La-Ti-Pt compound LaTiPt$_2$ (Fm$\bar{3}$m); r²SCAN (remark: not the ground state); electronic density of states near the Fermi level (within about 0.2 eV): 0.988 states/eV per atom; mean Fermi speed: 3.557 10⁵ m/s; spin polarization near E$_F$: 51.87 %; largest on-site spin moment: 1.377 μ_B
WZr$_3$SeTe$_7$ (Pm); r²SCAN+rVV10; ρ: 6.740 g/cm^3; nearest-neighbor distance averaged over all atoms: 2.794 Å; unit-cell parameter a: 6.680 Å; b lattice parameter: 3.816 Å; c: 14.01 Å; β (conventional cell): 99.43 °
Pb2TiSnO6 (P4/mmm); GGA-PBE; ΔE$_f$: -1.79 eV atom⁻¹
zinc-blende InSb (F-43m); GGA-PBE; atomic volume: 36.5 Å³ per atom; vs measured: volume = 34.12 Å³/atom (diffraction)
W$_2$MoGeSi$_5$ (Fmm2); PW91 (remark: doubtful); electronic density of states near the Fermi level (within about 0.2 eV): 0.089 states/eV per atom
Sn2Ge3SiN8 (Cm), +2.4% uniaxial strain along [001], other dimensions held; GGA-PBEsol; average electron effective mass: 0.16 m_0
gallium telluride (GaTe) (P6$_3$mc); vdW-DF-C09 (remark: doubtful: the gap is so narrow that the bands may be crossed or inverted); calculated electronic band gap: 0.14 eV; vs measured: GaTe (phase not stated): band gap = 1.65 eV (direct)
Sb$_2$TaNbTe$_8$, 2D sheet; GGA-PBE; vacuum work function: 4.35 eV
pyrite-type SnO$_2$; GGA-PBE; lowest zone-centre optic mode frequency (negative when imaginary): 99.65 1/cm
paraelectric LiTaO$_3$; GGA-PBEsol; unit-cell parameter a: 5.184 Å; c: 13.67 Å; ρ: 7.389 g/cm^3; nearest-neighbor distance averaged over all atoms: 1.968 Å; shortest Li nearest-neighbour distance: 1.965 Å; largest Li–ligand distance in the first coordination shell: 1.965 Å; vs measured: a = 5.22, c = 13.763 Å (trigonal); LiTaO3 (trigonal, R3c): density = 7.45 g/cm³ (single crystal, 298 K)
In$_2$GaNAs$_2$ (P3m1); PET-OMAD-S (machine-learned potential); ΔE$_f$: -0.06 eV atom⁻¹
strontium tantalum tin oxide (Sr$_2$TaSnO$_6$) (P4/mmm); MACE-MPA-0 (machine-learned potential); B$_0$: 93 GPa
cesium magnesium iodide (CsMgI$_3$) (P6$_3$/mmc); r²SCANh; calculated lowest direct bandgap: 4.420 eV; vs measured: band gap = 4.8 eV (CsNiCl3 type, approximate value)
ScInN2 (P4/mmm); r²SCAN; calculated electronic band gap: 1.01 eV
HfSiN$_2$O (P2$_1$), at the lattice parameters of GeSiN$_2$O; PBE+U (remark: doubtful); average electron effective mass: 2.22 m_0
lead titanium tin oxide (PbTi$_2$SnO$_6$) (P4/mmm); r²SCAN; harmonic mean of the directional hole effective masses: 0.411 m_0
BN, 2D sheet; r²SCAN+SOC; VBM depth below vacuum: 6.03 eV
HfZrGe2 (P4/mmm); LDA; atomic volume: 19.1 Å³ per atom
Mn-Fe-Ni compound MnFe$_2$Ni$_9$ (P$\bar{3}$m1), (0001) biaxial strain, ε = +1.5%; GGA-PBE; unit-cell parameter a: 5.098 Å; c: 6.103 Å; ρ: 8.402 g/cm^3; nearest-neighbor distance averaged over all atoms: 2.499 Å; shortest Fe nearest-neighbour distance: 2.500 Å; largest Fe–ligand distance in the first coordination shell: 2.549 Å
gallium nitride (GaN); GGA-PBEsol; Θ$_D$ (elastic): 616.4 K; vs measured: Debye temperature = 592 K (calorimetric, T→0 limit from published cryogenic heat capacities)
Ga$_2$PSb (P$\bar{4}$m2), (001) biaxial strain, ε = +1.5%; PET-MAD-S 1.6 (machine-learned potential) (remark: without LO-TO splitting); ω$_{max}$(Γ): 317 1/cm
Pt-Zn-Sn compound Pt$_2$ZnSn (F$\bar{4}$3m), external pressure of 16 GPa; rev-vdW-DF2; atomic volume: 15.7 Å³ per atom
Co-Ni-Al compound Co$_3$Ni$_4$Al$_4$ (P3m1); LDA; electronic density of states near the Fermi level (within about 0.4 eV): 0.980 states/eV per atom
NbMnAs5 (Pnma); GGA-PBE; ΔE$_f$: -0.21 eV atom⁻¹
zirconium titanium platinum silicide (Zr$_2$TiPtSi$_4$) (Pm), -3% (001) biaxial strain, out-of-plane dimension fixed; optB88-vdW; calculated electronic band gap: 0.00 eV
Cd$_3$SSe$_2$ (P$\bar{3}$m1), external pressure of 3 GPa; MACE-MPA-0 (machine-learned potential); atomic volume: 21.8 Å³ per atom
β-NaS (P63/mmc); HSE06@PBE; calculated electronic band gap: 2.36 eV
hafnium niobium molybdenum nitride (Hf$_3$Nb$_2$Mo$_3$N$_8$) (Pm), +3% [100] uniaxial strain, lateral dimensions fixed; rVV10; electronic density of states near the Fermi level (within about 0.4 eV): 0.412 states/eV per atom
zinc-blende AlP (F-43m), -1.6% uniaxial strain along [110]; PBEsol+D3; energy relative to the unstrained structure: 2.029 meV/atom; uniaxial stress (+ tensile, − compressive): -1.999 GPa
SrCaAsI (Pmm2); PET-OMat-S (machine-learned potential); B$_0$: 19 GPa
barium calcium titanium oxide (BaCaTi$_2$O$_6$) (Fm$\bar{3}$m), (111) biaxial strain, ε = -0.75%; SevenNet-0 (machine-learned potential); energy relative to the unstrained structure: 1.483 meV/atom; direction-averaged in-plane stress σ$_{ip}$ (positive for tension): -2.561 GPa
zinc tin oxide (Zn$_2$Sn$_3$O$_8$) (P6$_3$mc), (0001) biaxial strain, ε = -3%; GGA-PBEsol; average electron effective mass: 0.23 m_0